With PBEsol, we obtain for a (11-20) film of HgAsP (about 9 Å thick (on the ordered crystal's own axes), with Bi for the outermost P) a mean NN distance of 2.575 angstrom, a vertical distance between the top and bottom atoms of 7.802 angstrom and a distance from a substituent to the closest unsubstituted atom of the slab of 2.725 angstrom.

Calculations on the (100) surface of Ti2Bi (I4/mmm) (10.2 Å film) with r2SCAN yield a mean NN distance of 2.840 angstrom, a film thickness (nucleus to nucleus) of 8.496 angstrom and a shortest interatomic contact of 2.772 angstrom.

With BEEF-vdW, we obtain for Fe substituting for Ni (next to 4 Ir and 8 Ni) in IrNi6Cu (P4/mmm) (1 in 24) a D(E) averaged from about 0.4 eV below to about 0.4 eV above E_F of 1.338 states/eV per atom, a spin polarization ratio near the Fermi energy of -27.42 % and a maximum local spin moment of 2.548 μ_B.

Calculations on the (100) surface of Sr2HgAsSb (Cmc21) (6.9 Å film) with HSE06 yield an electron affinity of 2.84 eV.

Calculations on a neutral Sb vacancy (site 1 of 2) in Sr8Sb5S (I-4) (28-atom cell, from the pure elements) with HSE06 (remark: doubtful: it includes the strain energy of another functional's geometry) yield a formation energy E_f of 1.12 eV.

As measured, Cu2La2O5 (Pbam) has a volume of 12.52 Å³/atom (296 K, diffraction). With PBEsol, we obtain for Cu2La2O5 (No. 12) a cell volume per atom of 13.8 Å³/atom.

Calculations on Ru4Nb3Ta (No. 123) with r2SCAN yield a cell volume per atom of 15.9 Å³/atom.

With PBEsol, we obtain for Ni2RuW (No. 123) a C33 of 412.7 GPa, a C44 of 177.5 GPa, a VRH Poisson's ratio of 0.296, a longitudinal wave velocity of the polycrystalline aggregate of 5.946 km/s, a transverse elastic wave velocity in the polycrystal of 3.200 km/s and a Debye temperature (elastic) of 460.0 K.

Calculations on the (10-11) surface of W4Ni9 (R-3m) (11.8 Å film) with r²SCAN+rVV10 yield a D(E) averaged from about 0.2 eV below to about 0.2 eV above E_F of 1.063 states/eV per atom.

With HSE06, we obtain for a (100) slab of In4PAs3 (No. 31) (10.7 Å thick film) a mean NN distance of 2.593 angstrom, a film thickness (nucleus to nucleus) of 9.159 angstrom and a shortest interatomic contact of 2.512 angstrom.

With TM, we obtain for a (100) slab of WTi2B2 (No. 127) (6.0 Å thick film) (remark: doubtful: it includes the strain energy of another functional's geometry) a surface energy of 3.84 J/m².

Calculations on a hafnium-for-tantalum substitution in W2Ta2O11 (No. 166) (substituted fraction x = 1/4) with rVV10 yield a total spin magnetic moment of the cell of 1 μ_B and a maximum local spin moment of 0.226 μ_B.